Q: What does HSE06 give for Pd2InGa in P4/mmm?
A: The formation energy per atom is -0.73 eV/atom.

Task: estimate the LDA result for Cd2 Hg3 Te5 in R3m, No. 160 (under biaxial strain of -3% in the (0001) plane, other dimensions fixed).
Answer: calculated bandgap energy 0.00 eV

Task: estimate the HSE06 result for Ga2Se2Te in R-3m (+1% biaxial strain in the (0001) plane).
Answer: electronic DOS in a window of about ±0.2 eV centered on the Fermi energy 0.210 states/eV per atom

Task: estimate the LDA result for Ge1 Mg1 O3 in P2$_1$/m, No. 11 (biaxial ε$_∥$ = +2.4%, (001) plane).
Answer: V/N 11.9 Å3/atom
Measurements on unstrained Ge1 Mg1 O3 (C2/c) find a volume of 10.88 Å³/atom (293 K, diffraction).

Q: What does r2SCAN give for C2 Ir1 in Immm, No. 71?
A: The formation energy per atom is 0.96 eV/atom.

Q: What does r2SCAN give for Au1 Cu1 La2 in Amm2, No. 38?
A: The electronic DOS in a window of about ±0.2 eV centered on the Fermi energy is 0.706 states/eV per atom, the Fermi-surface average of v$_F$ is 3.789 10⁵ m/s, the polarization-averaged intraband plasma energy is 3.617 eV and the direction-averaged resistivity scaling figure of merit (ρ$_{0λ}$) is 18.60 10⁻¹⁶ Ω m².

Task: estimate the r2SCAN result for Mo4 Nb3 Ta1 in Pmmm, No. 47 (+1.6% strain applied along the [010] axis).
Answer: maximum distance from Mo to its first-shell neighbors 2.814 Å and mean transverse strain ε$_{trans}$ -0.550 %

Task: estimate the PBEsol result for TiIr3 in Pm-3m (on the lattice of TiNi3) (remark: without LO-TO splitting).
Answer: highest Γ-point phonon frequency 368 cm^-1

Q: What does r2SCAN give for Na2 S5 in C2/m, No. 12?
A: The density ρ is 2.334 g/cm^3, the average nearest-neighbor distance ⟨d$_{NN}$⟩ is 2.349 Å, the a is 9.083 Å, the unit cell dimension b is 7.441 Å, the unit-cell edge length c is 4.678 Å and the β (conventional cell) is 111.8 °.
Experimentally, Na2 S5 (Pnma) has a density of 2.08 g/cm³.

Q: What does N12 give for La1 Pb3 Pt1 in I4mm, No. 107?
A: The V/N is 28.3 Å3/atom.

Task: estimate the TM result for Ca1 Pt3 Si6 Sr2 in C2/m, No. 12.
Answer: electronic DOS in a window of about ±0.4 eV centered on the Fermi energy 0.310 states/eV per atom

Q: What does r2SCAN give for Ag1 Bi1 S1 Te1 in R3m, No. 160 (in the unit cell of NaBiSTe)?
A: The frequency of the lowest Γ-point optical mode (negative values denote imaginary frequencies) is 41.53 cm^-1.

Task: estimate the EAM (force field) result for Cu.
Answer: V/N 11.8 Å3/atom
As measured, it has a volume of 11.49 Å³/atom (180 K, diffraction).

Task: estimate the MS-PBEl result for Ca1 Ni2 Sr1 Zn1 in Imm2, No. 44 (in the unit cell of SrCaPd$_2$Zn).
Answer: electronic DOS in a window of about ±0.2 eV centered on the Fermi energy 0.577 states/eV per atom

Task: estimate the mBEEF result for NaGeCl3 in R3c.
Answer: V/N 30.5 Å3/atom

Q: What does r2SCAN give for AlO in Immm (remark: without LO-TO splitting)?
A: The highest Γ-point phonon frequency is 697 cm^-1.

Q: What does PBEsol give for Bi5 Se12 Ti2 in C2/m, No. 12?
A: The formation energy per atom is -0.51 eV/atom.

Task: estimate the PET-MAD-S 1.6 (machine-learned potential) result for Bi3 Sb2 Se1 in P-3m1, No. 164.
Answer: elastic stiffness constant C$_{44}$ 38.10 GPa, ν$_H$ 0.316, longitudinal wave speed c$_L$ in a polycrystal 3.308 km/s, polycrystalline transverse sound velocity 1.717 km/s and Θ$_D$ (elastic) 182.8 K

Task: estimate the PBEsol result for Ga2 S4 Sb1 in I4/m, No. 87.
Answer: frequency of the lowest Γ-point optical mode (negative values denote imaginary frequencies) -31.55 cm^-1

Q: What does PBEsol give for Bi1 O1 Se1 in I4/mmm, No. 139?
A: The frequency of the lowest Γ-point optical mode (negative values denote imaginary frequencies) is 52.33 cm^-1.

Task: estimate the r2SCAN result for RuAl3 in Pm-3n.
Answer: ν$_H$ 0.252, longitudinal wave speed c$_L$ in a polycrystal 7.339 km/s, polycrystalline transverse sound velocity 4.226 km/s and Θ$_D$ (elastic) 574.2 K

Q: What does HSE06 give for Ag1 Br1 in P4$_2$/mnm, No. 136?
A: The calculated direct band gap is 2.388 eV.
Experiment gives Ag1 Br1 (phase not stated) a smallest direct gap of 4.44 eV (4.2 K, exciton peak plus binding energy, optical absorption).

Task: estimate the r2SCAN+D4 result for Mg2 S1 Se1 in P4/mmm, No. 123 (superlattice period 1 + 1).
Answer: V/N 18.8 Å3/atom

Task: estimate the r2SCAN result for Cl3 Cr1 in R-3c, No. 167 (in the unit cell of MoCl$_3$).
Answer: highest spin moment of any atom 2.835 Bohr magnetons
Experimentally, unstrained Cl3 Cr1 (vacancy-ordered CdCl2 type) has an ordered moment of 3 μB (for Cr).

Q: What does HSE06 give for VW2N3 in Cm (on the lattice of TaW2N3)?
A: The calculated bandgap energy is 0.00 eV.

Task: estimate the PET-OMat-S (machine-learned potential) result for Al1 Na1 O2 in I-42d, No. 122 (in the unit cell of NaGaO$_2$).
Answer: frequency of the lowest Γ-point optical mode (negative values denote imaginary frequencies) 109.2 cm^-1

Task: estimate the LDA result for Al6 Co1 Ga2 in P-62m, No. 189.
Answer: V/N 15.2 Å3/atom

Q: What does r2SCAN give for Ag2 Ti1 in P4/nmm, No. 129?
A: The elastic stiffness constant C$_{44}$ is 47.84 GPa, the ν$_H$ is 0.353, the longitudinal wave speed c$_L$ in a polycrystal is 4.290 km/s, the polycrystalline transverse sound velocity is 2.044 km/s and the Θ$_D$ (elastic) is 265.0 K.

Task: estimate the vdW-DF3-opt1 result for Cs3 Rb1 Te2 in P-4m2, No. 115 (biaxial ε$_∥$ = -1.5%, (001) plane).
Answer: V/N 53.7 Å3/atom

Q: What does PET-OMAD-S (machine-learned potential) give for TiPt6Pd in P4/mmm (at 10 GPa) (remark: without LO-TO splitting)?
A: The highest Γ-point phonon frequency is 226 cm^-1.

Q: What does HSE06 give for Fe1 S1 Se1 in Pmn2$_1$, No. 31?
A: The calculated bandgap energy is 1.82 eV.

Q: What does r2SCAN give for Sc6PdAuIn4 in I4/mmm?
A: The formation energy per atom is -0.66 eV/atom.